Calculated properties

crystal; space group; system; method; remark; result; experiment
rhombohedral TlLuS2; R-3m, #166; +2% uniaxial strain along [0001], other dimensions held; MACE-MPA-0 (machine-learned potential); -; "E(ε) − E(0) 2.436 meV per atom; axial stress under uniaxial loading (tensile positive) 1.497 GPa"; -
orthorhombic InAl2B3N6; Amm2, #38; -; PET-OMAD-S+D3(BJ) (machine-learned potential); -; average volume per atom 9.7 Å³ per atom; -
TaNbP4; Cm; +1.2% uniaxial strain along [100]; DFT (PBEsol); -; "d_max from Nb to its first coordination shell 3.242 Å; mean transverse strain ε_trans -0.259 %"; -
rhombohedral HfZr3C3N; R3m, #160; +0.8% biaxial strain in the (0001) plane; AM05; -; density of electronic states g(E) within roughly 0.2 eV on either side of the Fermi level 0.163 states/eV per atom; -
hexagonal MoAs; P63/mmc, #194; -; DFT (PBEsol); -; density of electronic states g(E) within roughly 0.2 eV on either side of the Fermi level 0.511 states/eV per atom; -
ZnGeSe2; -; sheet, on the lattice of CdGeSe2; GLLB-SC; -; theoretical bandgap 1.65 eV; -
In2Ga2AlP5; C222; -; MS2; doubtful: it includes the strain energy of another functional's geometry; total energy with respect to the Imm2-ordered phase 0.326 meV per atom; -
hexagonal diamond Si; P63/mmc; -; DFT (LDA); without LO-TO splitting; ω_max(Γ) 508 cm⁻¹; highest zone-centre phonon = 516 cm⁻¹ (4-layer polytype, powder, Raman at room temperature)